DFT results

Within DFT (PBEsol), La2C (space group P-3m1) is found to have a formation energy of -0.13 eV per atom.
Within DFT-LDA, stannite Ag₂ZnSiSe₄ is found to have a cell volume per atom of 22.7 Å³/atom.
Within SCAN+rVV10, Hf₃PtAl₃Si₂ (space group P6̄2m) is found to have a formation energy of -0.82 eV per atom.
CaZn₂GaAl (space group Imm2) was studied in r2SCAN meta-GGA, where its ρ_calc equals 4.719 g cm⁻³, its mean NN distance equals 2.649 Å, its a equals 4.089 Å, its cell parameter along the b axis equals 4.101 Å, its cell length c equals 11.23 Å and its mean bond length between the Ca site and its 16 nearest neighbours equals 3.312 Å.
Sr3SSe2 (space group P-3m1) was studied in PET-MAD-S 1.6 (machine-learned potential), where its shear modulus (VRH average) equals 31.56 GPa, its Young's modulus E in the Hill approximation equals 77.43 GPa, its C11 equals 87.19 GPa, its C12 equals 24.05 GPa, its C13 equals 30.69 GPa and its C33 equals 79.59 GPa.
Within HSE06+D3, C₂BrNO (space group P1̄) (remark: doubtful: two programs disagree under rVV10) is found to have an a of 4.239 Å.
Within PET-OMAD-S (machine-learned potential), AgCd₂TlSe₄ (space group I4̄2m) is found to have a bulk modulus K of 49 GPa.
Within HSE06 hybrid DFT, BaPdTe (space group P6̄m2) (remark: doubtful: it includes the strain energy of another functional's geometry) is found to have a formation energy of -1.46 eV per atom.
Within HISS, potassium bismuth sulfide (KBiS₂) (space group P3̄m1) is found to have a theoretical band gap of 2.15 eV. Experimentally, KBiS2 (R-3m) has a band gap of 1.55 eV (powder, diffuse reflectance).
Cu2GaAlSeS3 (space group P1) was studied in DFT (PBEsol), where its cell volume per atom equals 18.9 Å³/atom.
2H-tungsten disulfide (at 1.5 gigapascals) was studied in GFN1-xTB (tight binding), where its theoretical direct gap E_g,dir equals 2.179 eV. In the lab, WS2 (P63/mmc) at ambient pressure shows a smallest direct gap of 1.97 eV (spectroscopic ellipsometry).
lithium metagermanate (Li₂GeO₃) (space group P2₁2₁2₁) was studied in DFT (PBEsol), where its elastic Debye temperature θ_D equals 430.1 K.
Within r²SCAN+rVV10, ordered VI₀.₇₅Br₁.₂₅ (space group Cm) (remark: not the ground state) is found to have a net magnetic moment μ of 1.00 μB/atom.
La₃LuAu₄O₄ (space group I4mm) was studied in optPBE-vdW, where its orientationally averaged effective hole mass (harmonic average) equals 0.395 mₑ.
Within HSE06+D3, YClBr₂ (space group C2/m) (+2.25% (001) biaxial strain, out-of-plane dimension fixed) (remark: without LO-TO splitting) is found to have a highest-frequency Γ mode without LO–TO splitting of 257 cm^-1.
TiSi3C4 (space group Pmm2) (+1% biaxial strain in the (001) plane) was studied in DFT (PBEsol) (remark: without LO-TO splitting), where its highest-frequency Γ mode without LO–TO splitting equals 821 cm^-1.
Within DFT (PBEsol), L12 TaIr₃ (at 4 gigapascals) is found to have a min. optical phonon freq. at Γ (imag. as negative) of 134.7 cm^-1.
Within DFT (PBEsol), stannite-type Cu₂CdSiTe₄ (ε_biax = +1% in the (110) plane) is found to have a cell volume per atom of 27.6 Å³/atom.
Within r2SCAN meta-GGA, Ga₄GeBi₂Se (space group I4̄2m) is found to have a formation energy of -0.14 eV per atom.
Within Stillinger-Weber (force field), Cd₇Se₆Te (space group R3m) (remark: without LO-TO splitting) is found to have a highest-frequency Γ mode without LO–TO splitting of 256 cm^-1.
Within DFT-LDA, In₅GaSe₃S₃ (space group P3m1) (ε_biax = +2.25% in the (0001) plane) (remark: doubtful: the gap is so narrow that the bands may be crossed or inverted) is found to have a theoretical band gap of 0.02 eV.
CdTi4SnC2 (space group P-6m2) was studied in mBEEF, where its formation energy equals -0.71 eV per atom.
Within DFT-LDA, Sn₂ZrSe₆ (space group R3̄) is found to have a N(E) within ~0.2 eV of E_F of 0.207 states/eV per atom.
Within SevenNet-0 (machine-learned potential), ordered VMo₀.₇₅W₀.₂₅ (space group Fmmm) (remark: doubtful: it relaxed to a cell whose proportions differ from the given one's by over 8%) is found to have a Γ-point frequency of the computational cell's topmost phonon branch of 236.9 cm^-1.
Within r²SCAN-L, Pb₄Be₂S₃Se₃ (space group C2/m) is found to have a m_e* of 0.27 mₑ.
Within r2SCAN meta-GGA, AlNO₄ (space group P2₁) (remark: doubtful) is found to have an orientationally averaged effective hole mass (harmonic average) of 3.536 mₑ.
Within r2SCAN meta-GGA, SnPbGe₄ (space group Imm2) (+6.75% shear, axes [010] and [100]) is found to have a N(E) within ~0.2 eV of E_F of 0.137 states/eV per atom, a strain energy E_s of 8.818 meV atom⁻¹ and a τ of 1.502 GPa.
Within DFT (PBEsol), ordered CdS₀.₅Te₀.₅ (space group Pmn2₁) (at 0.5 gigapascals) (remark: without LO-TO splitting) is found to have a highest-frequency Γ mode without LO–TO splitting of 273 cm^-1.
NaHgBiF6 (space group P3) was studied in DD-RSH-CAM, where its theoretical band gap equals 6.98 eV.
Within WC, rock-salt GaN (space group Fm-3m) is found to have a cell volume per atom of 9.6 Å³/atom. Experimentally, GaN (P63mc) has a volume of 11.52 Å³/atom (diffraction).
Within vdW-DF3-opt2, Ba2Ag2IBr5 (space group Cm) (remark: doubtful: it includes the strain energy of another functional's geometry) is found to have a ΔH_mix relative to BaAgI₃ (C2/m) and BaAgBr₃ (C2/m) of 7.434 meV atom⁻¹.
Ti₄Rh₃Au₅ (space group C2/m) was studied in HSE06 hybrid DFT, where its N(E) within ~0.4 eV of E_F equals 0.633 states/eV per atom, its Γ-point frequency of the computational cell's topmost phonon branch equals 264.3 cm^-1 and its ΔH_mix relative to TiRh₂ (Cmmm) and TiAu₂ (Cmmm) equals 43.67 meV atom⁻¹.